Calculated properties

crystal  space group  system  theory  remark  theoretical direct band gap [eV]  observed
magnesium cadmium zinc oxide (MgCdZn<sub>2</sub>O<sub>4</sub>)  Cm, no. 8  -  DFT (PBE)  -  0.802  -
cadmium zinc selenide (Cd<sub>3</sub>ZnSe<sub>4</sub>)  P3m1, no. 156  shear strain of +1.5% between the [11-20] and [1-100] directions  HSE06@PBE  -  1.326  -
InGa2Al3P6  Cm  +1.6% uniaxial strain along [001]  DFT (PBE)  -  1.745  -
CdHgSSe  P3m1  at 4 GPa  r2SCAN meta-GGA  -  0.314  -
HfZrGe<sub>2</sub>O<sub>8</sub>  I-4m2, no. 119  biaxial ε<sub>∥</sub> = -4.5%, (001) plane  PBE0@PBE  -  6.941  -
1T-tin diselenide  P-3m1, no. 164  -  DFT-LDA  -  0.679  smallest direct gap = 1.62 eV (CdI2 type, single crystal, 300 K, forbidden direct transitions, optical absorption edge)
ScGe2SbTe5  P3m1  +1% uniaxial strain along [11-20]  GW (G₀W₀@PBE)  -  0.550  -
In<sub>2</sub>AlP<sub>2</sub>Sb  I-4m2, no. 119  biaxial ε<sub>∥</sub> = +0.75%, (001) plane  HSE06@PBE  -  0.880  -
Hf3S4Se2  P3m1  -  DFT-LDA  -  1.282  -
trigonal GST-147  -  biaxial ε<sub>∥</sub> = -2.4%, (0001) plane  HSE06@PBE  doubtful: the step to a band edge, which was taken from another method's bands, may not hold here  0.411  -
antifluorite lithium telluride  Fm-3m, no. 225  -3% uniaxial strain parallel to [001]  HSE06@PBE  -  4.012  -
calcium indium selenide (CaIn<sub>2</sub>Se<sub>4</sub>)  I-4, no. 82  -  DFT (PBEsol)  -  1.708  -
Li<sub>2</sub>H<sub>2</sub>SeO<sub>5</sub>  P2<sub>1</sub>, no. 4  -  HSE06@PBE  -  6.251  -
beta-lithium phosphate  -  biaxial ε<sub>∥</sub> = -1.5%, (100) plane  HSE06@PBE  -  7.958  unstrained Li3PO4 (Pnma): optical gap = 8.37 eV (single crystal, 78 K, optical absorption edge at K = 100 cm-1)
GeTiO3  R-3  -3% biaxial strain in the (0001) plane  DFT-LDA  -  1.552  -
scandium indium nitride (Sc<sub>3</sub>InN<sub>4</sub>)  Pm-3m, no. 221  -  WC  -  0.657  -
delafossite ScCuO2  R-3m  +1.2% uniaxial strain along [0001]  PBE0  -  4.475  unstrained ScCuO2 (3-layer polytype, R-3m): optical gap = 3.88 eV (powder, UV-vis absorption spectra)
MgSn2O3  P3m1  -  DFT (PBE)  -  0.820  -
calcium strontium hafnium oxide (CaSrHf<sub>2</sub>O<sub>6</sub>)  Amm2, no. 38  -  PBE0@PBE  -  6.824  -
yttrium thallium gallium oxide (Y<sub>2</sub>TlGaO<sub>6</sub>)  R3, no. 146  -  PBE0  -  3.776  -
half-Heusler ScPtSb  -  -  HSEsol  -  1.100  -
molybdenum tungsten sulfide (Mo<sub>3</sub>WS<sub>8</sub>)  Pmm2, no. 25  biaxial ε<sub>∥</sub> = +0.8%, (010) plane  GFN1-xTB (tight binding)  doubtful: it relaxed to a cell whose proportions differ from the given one's by over 8%  1.158  -
gold(I) bromide  I4<sub>1</sub>/amd, no. 141  -  WC  -  1.935  -
Pb2SeTe  P3m1  -  PBE0  -  2.167  PbSe0.5Te0.5 (alloy, Fm-3m): band gap = 0.3 eV (300 K, optical gap)